Computed values

compound  space group  system  functional  average volume per atom [Å^3/atom]  expt.
ZnCa3O4  Cmmm  -  LDA  12.1  -
Al2Ga2P3Sb  C2  -  SG4  22.0  -
Cu2TlCsBr4  I222  -  r2SCAN+SOC  34.8  -
sphalerite-type cadmium(II) selenide  -  +1% biaxial strain parallel to (110)  PET-MAD-S 1.6 (machine-learned potential)  29.1  unstrained CdSe (P63mc): volume = 28.05 Å³/atom (diffraction)